Crystal; Symmetry; System; Method; Remark; Result; experiment
Fe6CoPt; P4/mmm, tetragonal; -0.5% biaxial strain in the (001) plane; PBE; -; magnetic moment per atom 2.3 μB per atom; -
Ga2AlNP2; P3m1; -; r2SCAN+rVV10; -; calculated E_gap 0.0 eV; -
L12 AuCu3; Pm-3m, cubic; +2% uniaxial strain along [001]; PBEsol; -; calculated E_gap 0.0 eV; unstrained AuCu3 (Pm-3m): band gap = 0 eV (a metal, no gap)
Fe2Co3Cu3; P4mm, tetragonal; +1.2% biaxial strain in the (001) plane; EAM (force field); -; "strain energy per atom 0.840 meV/atom; direction-averaged in-plane stress σ_ip (positive for tension) 0.858 GPa"; -
Mg2ZrO4; Fd-3m, cubic; -; WC; -; lowest q = 0 optical phonon frequency ν_opt (minus sign if imaginary) 154.3 cm⁻¹; -
TiVMnFe; P4mm, tetragonal; at 5 GPa; LAK; -; average Fermi velocity 4.497 10⁵ m/s; -
lead zirconate titanate 50/50; I4mm, tetragonal; -1.5% biaxial strain in the (001) plane; PBEsol; without LO-TO splitting; maximum zone-center phonon frequency (no LO-TO splitting) 811 cm⁻¹; -
TiNbAl6; C2/m, monoclinic; +1% biaxial strain in the (100) plane; MACE-MPA-0 (machine-learned potential); -; "strain energy per atom 3.098 meV/atom; direction-averaged in-plane stress σ_ip (positive for tension) 3.120 GPa"; -
tetragonal BaNi2As2; -; -; PBE; -; "lattice constant a 4.152 Å; cell parameter along the c axis 11.89 Å; crystallographic density D_x 6.552 g cm⁻³; average nearest-neighbour interatomic distance 2.586 Å; minimum first-shell distance around As 2.367 Å; distance from arsenic to the furthest atom in its first coordination sphere 2.367 Å"; a = 4.144, c = 11.633 Å (powder XRD)
HfZr2N3; I4/mmm, tetragonal; -; SevenNet-0 (machine-learned potential); -; E_f -1.7 eV atom⁻¹; -
Pt2ZnSn; F-43m, cubic; at 4 GPa; PBEsol; without LO-TO splitting; maximum zone-center phonon frequency (no LO-TO splitting) 170 cm⁻¹; -
NbSn3S7Se; P3m1, trigonal; -; rev-vdW-DF2; -; E_f -0.6 eV atom⁻¹; -
Fe2CoPd; P4/mmm; -2.4% biaxial strain in the (001) plane; PBE; -; "density of states within about 0.2 eV of the Fermi energy 0.847 states/eV per atom; average Fermi velocity 3.042 10⁵ m/s; spin polarisation of the electronic states near the Fermi level -63.48 %; maximum site-projected spin moment 2.812 μ_B; direction-averaged in-plane stress σ_ip (positive for tension) -4.137 GPa"; -
Bi2RuAlO6; I4/m, tetragonal; -; r2SCAN; -; calculated E_gap 0.0 eV; -
In2GaAlO6; P-6m2, hexagonal; -; PBE0@PBE; -; calculated smallest direct gap 4.175 eV; -
SiSn; P63mc, hexagonal; -; PBE; -; ΔE relative to Amm2 -183.5 meV/atom; -
PbTaO3; Pm-3m, cubic; -; LDA; -; bulk modulus B_0 222 GPa; -
ScCoBC; P4mm, tetragonal; -; MACE-MPA-0 (machine-learned potential); -; E_f -0.4 eV atom⁻¹; -
zinc-blende cadmium monosulfide; F-43m, cubic; -; PBE; -; V/N 26 Å³ per atom; volume = 24.81 Å³/atom (diffraction)
Ni3Au2Cd3; Pmmm, orthorhombic; +0.8% biaxial strain in the (001) plane; PBE; without LO-TO splitting; maximum zone-center phonon frequency (no LO-TO splitting) 186 cm⁻¹; -
In2Ga6Se5S3; P3m1, trigonal; at 1 GPa; PET-OMat-S+D3(BJ) (machine-learned potential); -; V/N 24 Å³ per atom; -
Al3As2Sb; P3m1, trigonal; -; PET-OMat-S+D3(BJ) (machine-learned potential); -; E_f -0.3 eV atom⁻¹; -
chromium(III) nitride; P63/mmc, hexagonal; -; rSCAN; -; V/N 8 Å³ per atom; CrN (Fm-3m): volume = 8.92 Å³/atom (diffraction)
fcc gold; -; -; PBE; -; "density of states within about 0.2 eV of the Fermi energy 0.294 states/eV per atom; average Fermi velocity 13.23 10⁵ m/s"; -
SnGeSi4; Cm, monoclinic; +0.8% uniaxial strain along [100]; r2SCAN; -; "distance from silicon to the furthest atom in its first coordination sphere 2.612 Å; ⟨ε_⊥⟩ -0.146 %"; -
HgMg2O3; Cm, monoclinic; -; PBE; -; V/N 14 Å³ per atom; -
Sn2TeS; P4/mmm, tetragonal; -; PET-OMat-S (machine-learned potential); -; "single-crystal elastic constant C44 9.46 GPa; Poisson's ratio (Voigt–Reuss–Hill average) 0.305; longitudinal wave velocity of the polycrystalline aggregate 3.613 km s⁻¹; polycrystalline transverse sound velocity 1.913 km s⁻¹; Debye temperature from elastic wave velocities 206.6 K"; -
SnSi7C8; Pm, monoclinic; -; GFN1-xTB (tight binding); -; bulk modulus B_0 198 GPa; -
TaMo3As4; P-6m2, hexagonal; -1% uniaxial strain along [0001]; PBE; -; calculated E_gap 0.0 eV; -
chalcopyrite copper aluminum selenide; I-42d, tetragonal; -1.5% biaxial strain in the (001) plane; PBE; -; calculated E_gap 0.9 eV; unstrained CuAlSe2 (chalcopyrite, I-42d): band gap = 2.7 eV (direct)
Pd2InSb; Pmma; +2% biaxial strain in the (010) plane, other dimensions held; PBE; -; "average nearest-neighbour interatomic distance 2.796 Å; minimum first-shell distance around Sb 2.783 Å; distance from antimony to the furthest atom in its first coordination sphere 2.818 Å"; -
InVO3; R3c; -2.4% uniaxial strain along [0001]; PBEsol; -; magnetic moment per atom 0.4 μB per atom; -